Simulation summary

## ordered NiZn₀.₅Hg₀.₅Ga (Pmmm), 1 + 1 superlattice
r2SCAN results
remark: doubtful: the average over energy may be far from the value at the Fermi level itself, and can even change the other way
density of states within about 0.4 eV of the Fermi level: 0.386 states/eV per atom

## ordered Sn₀.₅Ge₀.₅S₂ (P222₁), 2 + 2 superlattice
PBEsol results
static dielectric constant: 9.8

## At2 Sn1, freestanding sheet, two layers, turned 180°, At over Sn
MGGAC results
ionization potential: 5.61 eV

## Cu2 Mg1 S2 Se2 Sn1 (P222), 2 + 2 superlattice
r2SCAN results
density: 4.603 g/cm³
mean distance to the nearest neighbour: 2.380 Å
lattice constant a: 5.561 Å
lattice constant b: 5.646 Å
lattice constant c: 11.31 Å
mean distance from S to its 4 nearest neighbours: 2.381 Å

## Ru1 Te2 (Pa3̄)
r2SCAN results
density: 8.861 g/cm³
mean distance to the nearest neighbour: 2.667 Å
lattice constant a: 6.440 Å
mean distance from Ru to its 6 nearest neighbours: 2.667 Å
observed: density = 9.066 g/cm³ (pyrite), a = 6.373 Å (pyrite type (C2))

## ordered KAl₀.₅In₀.₅Sb (P2/m), 2 + 2 superlattice
HSE06 results
volume: 34.9 Å³/atom

## Hf1 Sb2 (P4/nmm)
r2SCAN results
bulk modulus: 93 GPa

## Cu1 Pd1 Se2 Te2 (P2), 4 + 4 superlattice
r2SCAN results
density: 6.933 g/cm³
mean distance to the nearest neighbour: 2.517 Å
lattice constant a: 5.137 Å
lattice constant b: 15.30 Å
lattice constant c: 7.106 Å
β of the conventional cell: 90.64 °

## Cu1 Ni1 Rh4 W2 (P4/mmm), 1 + 1 superlattice
PET-OMat-S (machine-learned potential) results
formation energy: -0.18 eV/atom

## Nd2 O3 (P3̄m1)
r2SCAN results
remark: doubtful: the cell isn't fully relaxed
magnetic moment: 1.20 μB/atom

## LaAuCuSn2 (P4/nmm)
PBEsol results
mean distance to the nearest neighbour: 2.755 Å
lattice constant a: 4.567 Å
lattice constant c: 10.61 Å
mean distance from Sn to its 4 nearest neighbours: 2.652 Å

## Ga2 La2 N2 Pd1 Pt1 (P2₁/m), 2 + 2 superlattice
PBEsol results
volume: 17.2 Å³/atom

## C3 Hf4 N3 Y2 (P2/c), 2 + 2 superlattice
PBEsol results
formation energy: -1.43 eV/atom

## Co3 Ga1 Sc4 (P4/mmm)
MACE-MPA-0 (machine-learned potential) results
shear modulus (Hill average): 47.62 GPa
Young's modulus (Hill average): 123.5 GPa
elastic constant C11: 182.8 GPa
elastic constant C12: 52.39 GPa
elastic constant C13: 78.59 GPa
elastic constant C33: 130.2 GPa

## Cu2 Pd3 (R3̄m)
HISS results
volume: 13.9 Å³/atom

## Cs1 Fr1 H2 Pt1 (P4/nmm), 4 + 4 superlattice
r2SCAN results
formation energy: -0.37 eV/atom

## Nb2S (P4/nmm)
HSE06+D3(BJ) results
computed band gap: 0.00 eV

## F1 I2 La1, freestanding sheet, two layers, turned 180°, I over La
vdW-DF-cx results
ionization potential: 6.50 eV

## As1 Li1 S1 Se1 (Pm)
LDA results
shear modulus (Hill average): 25.68 GPa
Young's modulus (Hill average): 64.06 GPa
Poisson's ratio (Hill average): 0.247
longitudinal speed of sound in a polycrystal: 4.266 km/s
transverse speed of sound in a polycrystal: 2.471 km/s
elastic Debye temperature: 305.8 K

## Cr1 N1 V1 (P3̄1m), 2 + 2 superlattice
HSE06 results
density of states within about 0.4 eV of the Fermi level: 0.596 states/eV per atom

## Co2 Fe1 Mn2 Ni2 Pt1 (Amm2), 1 + 1 superlattice
SevenNet-0 (machine-learned potential) results
formation energy: -0.05 eV/atom

## Co2 In1 Nd1 (Pmma)
PBEsol results
remark: doubtful: the run may have ended in a false, metastable or unconverged electronic or spin state
formation energy: -0.19 eV/atom

## ordered Sc₂MnFeSi₁.₅Ge₀.₅ (Pm), 2 + 2 superlattice
r2SCAN results
density: 4.729 g/cm³
mean distance to the nearest neighbour: 2.572 Å
lattice constant a: 6.678 Å
lattice constant b: 3.826 Å
lattice constant c: 7.675 Å
β of the conventional cell: 90.31 °

## Mg3ZnSe2S2 (Pm), 2 + 2 superlattice
r2SCAN results
volume: 23.5 Å³/atom

## Ge1 S2 (P2₁/c)
HSE06+D3 results
volume: 25.6 Å³/atom
observed: Ge1 S2 (I-42d): volume = 22.88 Å³/atom (diffraction)

## Pb1 Te1 (P6₃/mmc)
r2SCAN results
volume: 35.4 Å³/atom
observed: Pb1 Te1 (Fm-3m): volume = 33.61 Å³/atom (298 K, diffraction)

## RbAgCdSe2 (I-4m2)
MACE-MPA-0+D3(BJ) (machine-learned potential) results
bulk modulus: 26 GPa

## NbWC2 (Pmc21), 2 + 2 superlattice
PET-OMat-S (machine-learned potential) results
volume: 11.1 Å³/atom

## Ge1 Ni1 Pd1 (P4/nmm)
HSE06 results
density of states within about 0.4 eV of the Fermi level: 0.133 states/eV per atom

## Ga1 Sb1
r2SCAN results
volume: 28.8 Å³/atom

## TiAu2 (I4/mmm)
SevenNet-0 (machine-learned potential) results
formation energy: -0.46 eV/atom

## Cr1 Ga1 Ru2 Zn1 (P4/mmm), 1 + 1 superlattice
r2SCAN results
density: 9.646 g/cm³
mean distance to the nearest neighbour: 2.581 Å
lattice constant a: 3.007 Å
lattice constant c: 14.82 Å
mean distance from Zn to its 12 nearest neighbours: 2.730 Å
mean distance from Ga to its 12 nearest neighbours: 2.732 Å